Computed values

[MS-B86bl] FeCo3Ge in Cmcm, (001)-oriented surface, t_film = 7.9 Å: work function Φ = 4.48 eV
[DFT (PBEsol)] Zr3N2 in R3m, (11-20) surface, 6.4 Å film: work function Φ = 3.31 eV
[r²SCAN+rVV10] ScNiAlN in P4/nmm, (100)-oriented surface, t_film = 5.0 Å: work function Φ = 3.77 eV
[TM] tantalum diselenide in Cmce, 2D slab, 3-layer slab: work function Φ = 5.48 eV; vs expt.: TaSe2 (P63/mmc): work function 5.5 eV (film, 4 layers, in-situ ultraviolet photoemission)
[DFT (PBEsol)] ScZr2Ni2 in P4/mbm, (100)-oriented surface, t_film = 14.5 Å: work function Φ = 3.85 eV
[DFT (LDA)] K2NbCl2Br4 in C2/m, (001)-oriented surface, t_film = 17.7 Å (remark: doubtful: the cell may not be fully relaxed): work function Φ = 4.34 eV
[DFT (r2SCAN)] HfCoSi2 in Cmcm, (001)-oriented surface, t_film = 13.6 Å: work function Φ = 4.47 eV
[HSEsol+SOC] NbCuSn in Pnma, (010)-oriented surface, t_film = 3.9 Å: work function Φ = 4.49 eV
[DFT (PBEsol)] ordered HfTa0.5Nb0.5Ge in Immm, (100)-oriented surface, t_film = 5.7 Å: work function Φ = 4.14 eV
[hybrid DFT (HSE06)] HfZrCoNi in Amm2, (110)-oriented surface, t_film = 7.6 Å: work function Φ = 3.95 eV
[vdW-DF-C09] HfPt2Si2 in I4/mmm, (100)-oriented surface, t_film = 5.9 Å: work function Φ = 4.64 eV
[DFT (r2SCAN)] SrLa2Cu6 in P6/mmm, (10-10)-oriented surface, t_film = 12.8 Å: work function Φ = 3.22 eV
[hybrid DFT (HSE06)] SrNi4Ga2 in I4/mcm, (101)-oriented surface, t_film = 10.5 Å: work function Φ = 3.30 eV
[DFT (PBEsol)] Ta2Mo in I4/mmm, (110)-oriented surface, t_film = 6.8 Å: work function Φ = 4.76 eV
[r²SCAN+SOC] Mg6La2Ge3 in P-62m, (10-10)-oriented surface, t_film = 7.1 Å: work function Φ = 3.68 eV
[SCAN+rVV10] TiVSn in I4/mmm, (001)-oriented surface, t_film = 21.4 Å: work function Φ = 4.22 eV
[SOGGA] Cu8Si in I4/mmm, (101)-oriented surface, t_film = 13.1 Å: work function Φ = 4.50 eV
[r²SCAN+SOC] Ta3Ru in Fm-3m, (110)-oriented surface, t_film = 4.5 Å: work function Φ = 4.45 eV
[DFT (PBEsol)] MgLa3Al in Cmcm, (001)-oriented surface, t_film = 8.2 Å: work function Φ = 3.14 eV
[DFT (r2SCAN)] TiCuGeSi in P4/nmm, (100) surface, 7.2 Å film: work function Φ = 4.50 eV
[DFT (LDA)] HfNiGe2 in Pmn2_1, (100)-oriented surface, t_film = 7.8 Å: work function Φ = 4.30 eV
[MS0] Ti5Nb in Amm2, (010)-oriented surface, t_film = 9.8 Å: work function Φ = 3.32 eV
[hybrid DFT (HSE06)] NiCu2Sn4 in C2/m, (001)-oriented surface, t_film = 10.3 Å: work function Φ = 4.34 eV
[hybrid DFT (HSE06)] Ni5Ge in Cmmm, (010)-oriented surface, t_film = 10.4 Å (remark: doubtful: the run may have ended in a false, metastable or unconverged electronic or spin state): work function Φ = 4.47 eV
[DFT (LDA)] Ba3Pd4Zn4 in I-43m, (001)-oriented surface, t_film = 7.9 Å: work function Φ = 3.96 eV
[r²SCAN+SOC] Ti3Ir2In3 in P-62m, (10-10)-oriented surface, t_film = 19.0 Å: work function Φ = 4.17 eV
[DFT (r2SCAN)] Pd2CuIn in I4/mmm, (100)-oriented surface, t_film = 4.1 Å (remark: doubtful): work function Φ = 4.65 eV
[DFT (PBEsol)] LiTiTe2 in P-3m1, (10-10)-oriented surface, t_film = 10.1 Å: work function Φ = 4.58 eV
[DFT (r2SCAN)] Ba5Ag in P4/mmm, (110)-oriented surface, t_film = 8.8 Å: work function Φ = 2.29 eV
[DFT (PBEsol)] Ti5Te in Cmmm, (100)-oriented surface, t_film = 8.1 Å: work function Φ = 3.97 eV
[r²SCAN+SOC] Sc3Pd2Al3Si in P-62m, (10-10) surface, 18.4 Å film: work function Φ = 3.51 eV
[LDA+SOC] UPS in P4/nmm, (100)-oriented surface, t_film = 3.7 Å: work function Φ = 4.51 eV